{"formula": "Sn2ZrHfSe8", "sg": "P-1", "xc": "r2SCAN+D3(BJ)", "mean atomic volume [Å³ per atom]": 26}
{"formula": "cubic calcium metasilicate perovskite", "case": "-1.5% biaxial strain parallel to (001)", "xc": "rigid-ion Morse (force field)", "total energy per atom referenced to zero strain [meV/atom]": 3.386, "half-trace of the in-plane stress tensor (compression negative) [GPa]": -3.827}
{"formula": "ZnRu4Ni2Hf", "sg": "Amm2", "xc": "r²SCAN", "mean atomic volume [Å³ per atom]": 14}
{"formula": "Al2RhNi", "sg": "Fm-3m", "xc": "HSE06", "calculated electronic band gap [eV]": 0.0}
{"formula": "Mg2SiGeP2As2", "sg": "P1", "case": "P1-type order, 58% pairs of dissimilar atoms", "xc": "HSE06", "energy difference ΔE with respect to the C2 arrangement having 67% dissimilar-atom pairs [meV/atom]": -0.375}
{"formula": "GaAlZn2Ag2Te6", "sg": "P1", "xc": "DD-RSH-CAM+SOC", "calculated minimum direct energy gap [eV]": 1.239}
{"formula": "Bi2NiGd", "sg": "P4/nmm", "xc": "PET-OMat-S (machine-learned potential)", "mean atomic volume [Å³ per atom]": 25}
{"formula": "CuKRb2Cs2As2", "sg": "R-3m", "xc": "MACE-MPA-0 (machine-learned potential)", "softest optical mode frequency at q = 0 (negative if unstable) [1/cm]": 19.30}
{"formula": "Cu3CoTi4", "sg": "Pmm2", "xc": "PBEsol", "total magnetic moment per atom [Bohr magnetons per atom]": 0.0}
{"formula": "LiNbO3-type magnesium metatitanate", "sg": "R3c", "case": "+2% equibiaxial strain in (0001), other strain components zero", "xc": "HSE06", "remark": "doubtful", "electron band mass [m0]": 1.82}
{"formula": "La2GeBr2", "sg": "P-3m1", "case": "+1.12% shear strain between [1-100] and [11-20]", "xc": "MACE-MPA-0+D3(BJ) (machine-learned potential)", "total energy per atom referenced to zero strain [meV/atom]": 0.208, "shear stress σ_s [GPa]": 0.185}
{"formula": "VNb2TaN4", "sg": "Pmm2", "case": "+2% biaxial strain parallel to (001)", "xc": "PBEsol", "total energy per atom referenced to zero strain [meV/atom]": 18.53, "half-trace of the in-plane stress tensor (compression negative) [GPa]": 14.52}
{"formula": "Sn2Zn2SrCa", "sg": "P-3m1", "xc": "PET-OMat-S (machine-learned potential)", "Voigt–Reuss–Hill shear modulus [GPa]": 29.42, "E_Hill [GPa]": 70.54, "elastic stiffness constant C11 [GPa]": 104.8, "elastic stiffness constant C12 [GPa]": 25.93, "elastic stiffness constant C13 [GPa]": 21.75, "elastic stiffness constant C33 [GPa]": 40.52}
{"formula": "BiTiO3", "sg": "P63/mmc", "case": "on the lattice of GdTiO3", "xc": "PBEsol+DMFT", "maximum PM-phase persistent d-shell moment [μB]": 0.394, "maximum short-time (τ = 0) d-shell moment [μB]": 1.329, "quasiparticle mass enhancement 1/Z": 1.607}
{"formula": "Pd2CaSrO6", "sg": "Amm2", "case": "uniaxial strain ε = -0.8% along [010]", "xc": "TASK", "harmonic mean of the directional hole effective masses [m0]": 2.164}
{"formula": "C8H8N2S2", "sg": "C2/c", "case": "at 3 GPa", "xc": "GW (G0W0 from PBEsol)", "calculated minimum direct energy gap [eV]": 2.390}
{"formula": "NiLaO3", "sg": "Imma", "case": "-4.5% biaxial strain parallel to (001)", "xc": "PBEsol+DMFT", "maximum PM-phase persistent d-shell moment [μB]": 0.496, "maximum short-time (τ = 0) d-shell moment [μB]": 1.328, "quasiparticle mass enhancement 1/Z": 2.438}
{"formula": "Hg3Mn4S3Te4", "sg": "R3m", "xc": "PET-OMat-S (machine-learned potential)", "incompressibility [GPa]": 39}
{"formula": "PtPdB", "sg": "P2/m", "xc": "r²SCAN", "mean density of states in a window of roughly ±0.2 eV centred on E_F [states/eV per atom]": 0.241}
{"formula": "Sn3Te4", "sg": "P2_1/c", "xc": "N12-SX", "calculated electronic band gap [eV]": 0.0}
{"formula": "ScTe", "sg": "P63/mmc", "case": "+1% biaxial strain in the (0001) plane", "expt.": "unstrained ScTe (P63/mmc): volume 24.71 Å³/atom (293 K, diffraction)", "xc": "MACE-MPA-0 (machine-learned potential)", "mean atomic volume [Å³ per atom]": 26}
{"formula": "ZnN", "sg": "F-43m", "xc": "HSE06", "mean density of states in a window of roughly ±0.2 eV centred on E_F [states/eV per atom]": 0.604, "Fermi velocity averaged over the Fermi surface [10⁵ m/s]": 6.326}
{"formula": "Na2FeC5N6H4O3", "sg": "Pnnm", "case": "-3% biaxial strain parallel to (001)", "expt.": "unstrained Na2FeC5N6H4O3 (Pnnm): optical gap 2.45 eV (single crystal, along a, 100 K, polarized absorption)", "xc": "HSE06", "calculated minimum direct energy gap [eV]": 4.030, "harmonic mean of the directional hole effective masses [m0]": 4.270}
{"formula": "MnAcTeO6", "sg": "P312", "xc": "PBEsol", "remark": "doubtful", "mean atomic volume [Å³ per atom]": 14}